BaNb2O6 (C2221): calculated and measured properties

Band gap. Calculations give 4.45 eV with HSE06, 4.75 eV with GW (G0W0 from r²SCAN), 3.45 eV with r²SCAN and 4.33 eV with r²SCANh. Measurements give 3.77 eV (powder, diffuse reflectance) and 3.84 eV (powder, diffuse reflectance).

Volume. Calculations give 13.8 Å³/atom with HSE06, 13.71 Å³/atom with r²SCANh and 13.79 Å³/atom with r²SCAN. Experiment gives 13.76 Å³/atom (diffraction).